Simulation summary

compound, symmetry, system, functional, remark, result, experiment
sodium hexafluoroiridate(IV), "P3̄1m, no. 162", P = 15 GPa, DFT-r2SCAN, -, average distance from each atom to its closest neighbor 1.957 Å; minimum distance from Ir to its nearest neighbors 1.916 Å; d_max from Ir to its first coordination shell 1.916 Å, -
Hf₃ZrO₂Te₂, "P3m1, no. 156", -, DFT-PBEsol, without LO-TO splitting, top zone-centre optical mode 342 cm⁻¹, -
In5GaN5As, Cm, +2% biaxial strain in the (001) plane, GFN1-xTB (tight binding), -, cell volume per atom 18.0 A^3/atom, -
Au₂MnGeSe₄, "I4̄2m, no. 121", -, PET-OMat-S (machine-learned potential), -, cell volume per atom 25.8 A^3/atom, -
Co3Ge2, R-3m, -, BLYP, -, net magnetization 0.17 μB per atom, -
Fe₃Pt₂Ni₃, "P4̄m2, no. 115", -, DFT-r2SCAN, -, net magnetization 1.55 μB per atom, -
Ta₄Pt₅Pd, "P4/mmm, no. 123", +4.5% uniaxial strain parallel to [100], optB88-vdW, -, "near-Fermi-level density of states (DOS, window half-width ≈ 0.2 eV) 0.755 states/eV per atom", -
Nb5V2, R-3m, -, DFT-r2SCAN, -, lattice parameter a 4.568 Å; c 19.41 Å; ρ_calc 8.048 g/cm³; average distance from each atom to its closest neighbor 2.700 Å, -
TaMoN₂, "P3̄m1, no. 164", -, DFT (LDA), -, "near-Fermi-level density of states (DOS, window half-width ≈ 0.4 eV) 0.377 states/eV per atom", -
strontium chromate, "Pnma, no. 62", -, WC, -, calculated energy band gap 2.60 eV, "SrCrO4 (P21/c): band gap 2.44 eV (powder, UV-visible diffuse reflectance)"
Ca₃Ag₂Ga, "P4/mmm, no. 123", -, DFT-r2SCAN, -, enthalpy of formation -0.35 eV per atom, -
C₁₀H₁₈Br₂N₄O₂Sn, "P1̄, no. 2", -, r²SCAN+D3(BJ), -, enthalpy of formation -0.33 eV per atom, -
Zr5Al2Si3, R-3m, -, DFT-HSE06, -, enthalpy of formation -0.51 eV per atom, -
GaB₃N₂P₂, -, "isolated sheet, uniaxial strain of +2% in the sheet plane, transverse to the shortest primitive vector, no Poisson relaxation", DFT (LDA), doubtful, electron affinity (EA) 3.83 eV, -
Zr₃CrN₄, "R3̄m, no. 166", -, SevenNet-0 (machine-learned potential), -, frequency of the lowest Γ-point optical mode (negative values denote imaginary frequencies) 87.16 cm⁻¹, -
sodium hydrogen fluoride, "R3̄m, no. 166", -, DFT-PBEsol, -, polycrystalline shear modulus in the Voigt-Reuss-Hill approximation 10.75 GPa; E_VRH 29.14 GPa; second-order elastic constant C11 43.81 GPa; second-order elastic constant C12 18.07 GPa; second-order elastic constant C13 27.36 GPa, -
Na₂ZnSiSe₄, "I4̄, no. 82", P = 2 GPa, DFT-PBEsol, -, direction-averaged hole mass mh (harmonic mean) 0.458 m0; second-order elastic constant C11 77.70 GPa; second-order elastic constant C12 33.62 GPa; second-order elastic constant C13 33.14 GPa; second-order elastic constant C33 30.91 GPa, -
IrB, Cmcm, +1.5% biaxial strain in the (010) plane, DFT-r2SCAN, -, d_max from B to its first coordination shell 2.360 Å; (010) out-of-plane strain -1.203 %, -
Rb3TaTe4, I-43m, -, r²SCAN+rVV10, -, effective mass of electrons 0.81 m0, -
MgMnCoPt, "P4̄2m, no. 111", +2% (100) biaxial strain, DFT-HSE06, "doubtful: the cells may be in different spin or electronic states, so their differences needn't come from the stated change", cell volume per atom 15.4 A^3/atom, -
Mg₅ZnSe₃Te₃, "P3m1, no. 156", -1.5% (112̄0) biaxial strain, DFT-r2SCAN, -, calculated lowest direct band-gap energy E_dir 2.285 eV, -
TaMo₂, "Fd3̄m, no. 227", -, MACE-MPA-0 (machine-learned potential), -, enthalpy of formation 0.02 eV per atom, -
Y₂SSe₂, "R3m, no. 160", -, rev-vdW-DF2, -, enthalpy of formation -1.98 eV per atom, -
K₂SF₂Cl₄, "I4/mmm, no. 139", fixed K₂SeF₂Cl₄ cell, DFT-HSE06, -, average distance from each atom to its closest neighbor 2.380 Å; mean distance between the sulfur site and the 2 closest atoms 1.771 Å, -